Simulation summary

## CsPbI2Br (space group Pnma)
revPBE results
formation energy: -1.14 eV per atom

## ErPt2 Laves phase
revTPSS results
lattice constant a: 7.561 Å
measured: a = 7.575 Å (diffraction)

## beta-silver iodide
B3LYP results
theoretical band gap: 2.77 eV
measured: band gap 2.8 eV (wurtzite, 300 K)

## zinc-blende HgSe (space group F-43m)
HSEsol results
isotropic shear modulus: 16.7 GPa
isotropic Young's modulus: 45.6 GPa
isotropic Poisson's ratio: 0.365
elastic constant C11: 68.5 GPa
elastic constant C12: 50.3 GPa
elastic constant C13: 50.3 GPa
measured: shear modulus 14.8 GPa (isotropic average of measured elastic constants), Poisson's ratio 0.361 (isotropic average of measured elastic constants), C11 62.2 GPa (zinc blende, 292 K, ultrasound), C12 51 GPa (single crystal)